Calculated properties

Crystal; Case; Theory; Remark; Result; measured
trigonal Mg3Sb2; +1% uniaxial strain along [0001]; r2SCAN; doubtful; lattice thermal conductivity in the c direction at 300 K 1.476 W/mK; unstrained Mg3Sb2 (P-3m1): thermal conductivity 2.08 W/(m K) (295 K)
fluorite-type PtSn2; -; r2SCAN; -; ρ(300 K) 11.9 μΩ cm; -